Calculated properties

We ran HSE06@PBE on Li2TaNbO6 (space group R3) (+2.25% shear strain between [11-20] and [0001]) and found that its calculated E_gap is 5.42 eV. We ran GFN1-xTB (tight binding) on SnSi5Ge6 (space group Cm) (-1.2% uniaxial strain along [100]) and found that its calculated E_gap is 0.34 eV. When NiAs-type BeTe (space group P63/mmc) is calculated with HSE06+D3(BJ), the calculated E_gap is 0.00 eV. In experiments on BeTe (zinc blende, F-43m), the band gap is 2.8 eV (300 K, indirect, optical reflection). When In2CO (space group P-6m2) is calculated with DFT (LDA), the calculated E_gap is 0.00 eV. We ran HSE06@PBE on cubic PbHfO3 (space group Pm-3m) and found that its calculated E_gap is 3.52 eV. Experimentally, PbHfO3 (perovskite, Pbam) has a band gap of 3.4 eV (optical measurement). When zinc silicon nitride (space group P3m1) (+3.6% biaxial strain parallel to (0001), zero out-of-plane strain) is calculated with PBE0@PBE, the calculated E_gap is 2.50 eV. We ran hybrid DFT (HSE06) on ScGaAl2O6 (space group R3) and found that its calculated E_gap is 6.50 eV. We ran DFT (PBE) on Co3Pd2Ni3 (space group Pm) (+2% (001) biaxial strain) and found that its calculated E_gap is 0.00 eV. We ran PBE+D3(BJ)+SOC on a nanosheet of indium monosulfide (uniaxially strained by +2.4% along a shortest lattice vector) and found that its calculated E_gap is 1.80 eV. We ran MS2 on ordered Mg0.75Zn0.25O (space group Pm-3m) and found that its calculated E_gap is 2.39 eV. When CuLaTe2 (space group R-3m) is calculated with DFT (r2SCAN), the calculated E_gap is 1.01 eV. We ran DFT (PBE) on FeNi2B3 (space group C2/m) (sheared by +0.75% between the [100] and [010] axes) and found that its calculated E_gap is 0.00 eV. When ordered Ge0.5Si0.5O2 (space group C2) (+1.5% biaxial strain parallel to (001), zero out-of-plane strain) is calculated with HSE06@PBE, the calculated E_gap is 6.04 eV. We ran rSCAN on barium carbide (space group I4/mmm) (using the SrC2 cell parameters) and found that its calculated E_gap is 1.08 eV. We ran DFT (PBEsol) on Ba2ZrSnO6 (space group Cmmm) (using the Pb2ZrSnO6 cell parameters) and found that its calculated E_gap is 3.48 eV. In experiments on unstrained BaZr0.5Sn0.5O3 (alloy, Pm-3m), the band gap is 4.2 eV (UV-vis diffuse reflectance at room temperature). When ZrSnSe4 (space group Imma) is calculated with MS2 (remark: doubtful: the gap is so narrow that the bands may be crossed or inverted), the calculated E_gap is 0.08 eV. When BeSiCO (space group Amm2) is calculated with AM05, the calculated E_gap is 0.62 eV. When ScF3 (space group Pm-3m) is calculated with SCAN, the calculated E_gap is 7.04 eV. We ran optB88-vdW on ordered Cd0.5Zn0.5Sn2O5 (space group Amm2) (-2% (010) biaxial strain) and found that its calculated E_gap is 0.79 eV. When simple cubic tin is calculated with RPBE, the calculated E_gap is 0.00 eV. Experimentally, Sn (α (gray tin), Fd-3m) has a band gap of 0.0 eV (zero-gap). We ran PBE+D3(BJ) on Be3CdO4 (space group I-42m) (using the Be3ZnO4 cell parameters) and found that its calculated E_gap is 3.37 eV. We ran PBE0@PBE on Rb3TaNb2O9 (space group Cm) (using the K3TaNb2O9 cell parameters) and found that its calculated E_gap is 4.49 eV. When ordered CdS0.4Se0.2Te0.4 (space group I-4m2) (uniaxial [001] strain of +2.4%) is calculated with HSE06+D3(BJ), the calculated E_gap is 1.15 eV. When MoSSe (space group P-6m2) (-0.8% (0001) biaxial strain) is calculated with HSE06@PBE, the calculated E_gap is 1.23 eV. As measured, MoSSe (Janus 1H monolayer, P3m1) has an optical gap of 1.75 eV (monolayer, 77 K, photoluminescence).